{"formula": "Co3PtSi4", "sg": "R3", "xc": "GGA-PBE", "electronic density of states near the Fermi level (within about 0.4 eV) [states/eV per atom]": 0.364}
{"formula": "CrWCN", "sg": "Pmm2", "xc": "MACE-MPA-0 (machine-learned potential)", "isotropic shear modulus μ (Hill approximation) [GPa]": 175.7, "Hill-averaged Young's modulus [GPa]": 453.2, "isotropic Poisson ratio (VRH)": 0.289}
{"formula": "Pt4S2SbSe5", "sg": "Pm", "case": "middle pair", "xc": "PBE+D3(BJ)", "electronic density of states near the Fermi level (within about 0.4 eV) [states/eV per atom]": 0.290, "energy of the pair relative to the two isolated defects [eV]": 0.018}
{"formula": "ordered GeS0.5Se0.5", "sg": "Pmc2_1", "measured": "GeS0.5Se0.5 (alloy, Pnma): band gap = 1.38 eV (polarised absorption and photoreflectance)", "xc": "LDA", "calculated electronic band gap [eV]": 0.52}
{"formula": "Fe2PtNi3", "sg": "P4/mmm", "xc": "MACE-MPA-0 (machine-learned potential)", "mean atomic volume [Å3/atom]": 12.2}
{"formula": "CrMn3Te4", "sg": "P-3m1", "case": "(10-10) surface, 10.7 Å film", "xc": "GGA-PBEsol", "remark": "not the ground state", "mean distance to the closest neighbouring atom [Å]": 2.733, "z_max − z_min of the slab's atomic positions [Å]": 9.695, "minimum distance between any two atoms [Å]": 2.678}
{"formula": "ordered Al0.75Ga0.25Sb", "sg": "P-43m", "xc": "PBE+D3", "transverse elastic wave velocity in the polycrystal [km/s]": 2.641, "Θ_D (elastic) [K]": 281.7}
{"formula": "LaCu2Sn2", "sg": "P4/nmm", "case": "(100) surface, 4.5 Å film", "xc": "r²SCAN", "calculated electronic band gap [eV]": 0.00}
{"formula": "BaSrHfTiO6", "sg": "Pmmm", "xc": "GGA-PBE", "average distance from Hf to its 5 nearest neighbors [Å]": 2.072}
{"formula": "SOD-MgO", "case": "(001) surface, 9.4 Å film", "measured": "MgO (rock-salt, Fm-3m): surface energy = 1.2 J/m² ((001) face)", "xc": "GGA-PBE", "γ_surf [J/m^2]": 2.18}
{"formula": "Y4Sc2In2SN7", "sg": "I4mm", "case": "middle pair", "xc": "r²SCAN", "lattice parameter a [Å]": 6.869, "unit cell dimension c [Å]": 19.35, "shortest S···S pair distance d_min [Å]": 4.816}
{"formula": "In3Al2As2Sb3", "sg": "Imm2", "xc": "SevenNet-l3i5 (machine-learned potential)", "E_form [eV per atom]": -0.20}
{"formula": "fluorite-type SrCl2", "case": "(110) surface, 17.1 Å film", "xc": "SCAN", "valence band maximum below the vacuum level [eV]": 6.47}
{"formula": "2H-WSe2", "sg": "P63/mmc", "case": "neutral H interstitial, 24-atom cell", "xc": "PBE+D3(BJ)", "largest host-atom relaxation distance [Å]": 0.088}
{"formula": "Hg3Mg3Se4S2", "sg": "Cm", "xc": "PBE+D3(BJ)", "electron effective mass m* [mₑ]": 0.07}
{"formula": "BiSbTe3", "sg": "R3m", "case": "2D form, 3 layers", "xc": "HSE", "calculated direct gap E_g,dir [eV]": 0.571}
{"formula": "TiNbO4", "sg": "P-42_1m", "case": "(100) surface, 9.5 Å film", "xc": "r²SCAN", "calculated electronic band gap [eV]": 0.26}
{"formula": "AgInSe2", "sg": "P4/nmm", "measured": "AgInSe2 (I-42d): volume = 27.27 Å³/atom (diffraction)", "xc": "GGA-PBEsol", "mean atomic volume [Å3/atom]": 21.9}
{"formula": "ordered Mg0.75Cd0.25", "case": "slab model of the (111) surface, about 13 Å thick", "xc": "GGA-PBEsol", "electronic density of states near the Fermi level (within about 0.2 eV) [states/eV per atom]": 0.464}
{"formula": "Ga6P2NAs3", "sg": "P31m", "xc": "r²SCAN", "mean atomic volume [Å3/atom]": 19.6}
{"formula": "ordered CdSe0.5Te0.5", "sg": "R3m", "case": "(11-20) surface, 6.8 Å film", "xc": "HSE06@PBE", "calculated direct gap E_g,dir [eV]": 2.068}
{"formula": "MgCd2Zn3O6", "sg": "P3m1", "case": "B incorporated on the Zn sublattice (site 2 of 3), 1 in 9", "xc": "LDA", "calculated HOMO-LUMO gap [eV]": 0.000}
{"formula": "melonite (NiTe2)", "case": "(10-10) surface, 10.0 Å film", "xc": "GGA-PBEsol", "γ_surf [J/m^2]": 0.60}
{"formula": "La2ScInO6", "sg": "P2_1/c", "xc": "GGA-PBEsol", "directionally averaged hole effective mass (harmonic mean) [mₑ]": 1.154, "isotropic shear modulus μ (Hill approximation) [GPa]": 69.98, "Hill-averaged Young's modulus [GPa]": 183.4}
{"formula": "CuInS2", "sg": "Ama2", "measured": "CuInS2 (roquesite, I-42d): Debye temperature = 273 K (extrapolated to 0 K)", "xc": "SevenNet-0+D3(BJ) (machine-learned potential)", "Θ_D (elastic) [K]": 219.0}
{"formula": "tetragonal WSi2", "sg": "I4/mmm", "case": "Ta substituting for W, under -3.6% of biaxial strain in the (001) plane, 1 in 9", "xc": "PET-OMAD-S (machine-learned potential)", "substitution energy [eV]": 0.01}
{"formula": "Sn3Se2S4", "case": "2D form", "xc": "r²SCAN", "electron affinity [eV]": 5.26}
{"formula": "InGa2AsSb2", "sg": "I-4m2", "case": "Cd incorporated on the In sublattice, 1 in 5", "xc": "r²SCAN", "remark": "doubtful", "substitution energy [eV]": 0.52}
{"formula": "L11 NiCu", "sg": "R-3m", "case": "(10-10) surface, 5.0 Å film", "xc": "MEAM (force field)", "γ_surf [J/m^2]": 1.59}
{"formula": "Cs2HF", "sg": "R-3m", "case": "neutral missing H atom, 28-atom cell", "xc": "HSE06@PBE", "calculated max. energy gap near E_F [eV]": 3.041, "calculated HOMO-LUMO gap [eV]": 1.115, "total spin moment per cell [Bohr magnetons]": 1, "largest on-site spin moment [Bohr magnetons]": 0.013}
{"formula": "CuGa2SiN4", "sg": "P-6m2", "xc": "GGA-PBEsol", "mean atomic volume [Å3/atom]": 10.3}
{"formula": "hexagonal graphite (C)", "case": "2D form, 4 layers", "measured": "C (P63/mmc): work function = 4.8 eV (film, 7 layers, Kelvin probe force microscopy in ultra-high vacuum)", "xc": "r²SCAN", "work function φ [eV]": 4.38}